Computed values

Within CHGNet 0.3.0 (machine-learned potential), Zn5Se3STe [Cm] (+2% biaxial strain in the (001) plane) is found to have a cell volume per atom of 24.4 Å^3/atom.

Within HSE06, LaNaSeTe [R-3m] is found to have a cell volume per atom of 32.1 Å^3/atom.

As measured, SnSe (Fm-3m) has a volume of 27.27 Å³/atom (diffraction). SnSe [Fmm2] was studied in r2SCAN+rVV10, where its cell volume per atom equals 28.7 Å^3/atom.

Within r2SCAN, BaCuAs2 [R-3m] is found to have a cell volume per atom of 23.8 Å^3/atom.

Nb4Rh4SbAs3 [P-43m] was studied in MACE-MPA-0 (machine-learned potential), where its cell volume per atom equals 18.7 Å^3/atom.

Within optB88-vdW, CuAg2Pd [I4/mmm] is found to have a cell volume per atom of 16.0 Å^3/atom.

SrThF6 [R-3] was studied in HSE06, where its cell volume per atom equals 25.2 Å^3/atom.

K4CdN2 [R-3m] was studied in PBEsol, where its cell volume per atom equals 24.6 Å^3/atom.

Within PET-OMat-S (machine-learned potential), YHfN2 [R-3m] is found to have a cell volume per atom of 12.9 Å^3/atom.

HfNbAg [P4/nmm] was studied in optB88-vdW, where its cell volume per atom equals 19.2 Å^3/atom.

Ag2CuSiTe4 [I-42m] (+1% uniaxial strain along [001]) was studied in r2SCAN+SOC, where its cell volume per atom equals 28.8 Å^3/atom.

TaP [I4_1md] (-0.8% biaxial strain in the (001) plane) was studied in vdW-DF2, where its cell volume per atom equals 16.8 Å^3/atom.